DFT results

## MoSeS (P-3m1, trigonal)
DFT (r2SCAN) results
r2SCAN gap without the coupling: 0.85 eV
experimental value: MoSeS (P3m1): optical gap 1.68 eV (film, 1 layer, photoluminescence)

## BaLaAuTe3 (Pnma, orthorhombic)
DFT (r2SCAN) results
r2SCAN gap without the coupling: 1.14 eV

## KBeAsO4 (I-4, tetragonal)
DFT (r2SCAN) results
r2SCAN gap without the coupling: 5.21 eV

## C11H14Cl3NO3 (P2_1, monoclinic)
DFT (r2SCAN) results
r2SCAN gap without the coupling: 4.42 eV